Q: What does r2SCAN meta-GGA give for monoclinic VSbO<sub>4</sub> (C2/c)?
A: The V/N is 13.2 Å³ per atom.

Task: estimate the r2SCAN+rVV10 result for monoclinic Be<sub>3</sub>Cd<sub>2</sub>Se<sub>4</sub>S (P2<sub>1</sub>).
Answer: V/N 20.2 Å³ per atom

Q: What does r2SCAN meta-GGA give for orthorhombic Ti<sub>5</sub>Na<sub>2</sub>O<sub>10</sub> (Cmcm)?
A: The V/N is 12.7 Å³ per atom.

Task: estimate the r2SCAN meta-GGA result for monoclinic Sn<sub>2</sub>Cd<sub>3</sub>Ni<sub>6</sub> (C2/m).
Answer: V/N 15.7 Å³ per atom

Task: estimate the r2SCAN meta-GGA result for tetragonal TaTiC<sub>2</sub> (P4/mmm).
Answer: V/N 10.7 Å³ per atom

Q: What does r2SCAN+rVV10 give for orthorhombic Ga<sub>2</sub>SeS<sub>2</sub> (Cmc2<sub>1</sub>)?
A: The V/N is 21.2 Å³ per atom.

Task: estimate the GGA-PBEsol result for RbZr2OTe2 (P4/mmm).
Answer: V/N 26.4 Å³ per atom

Q: What does GGA-PBEsol give for orthorhombic TiCaN<sub>2</sub> (Pmc2<sub>1</sub>)?
A: The V/N is 14.3 Å³ per atom.
When TiCaN2 (Pmmn) is measured, the volume is 13.41 Å³/atom (293 K, diffraction).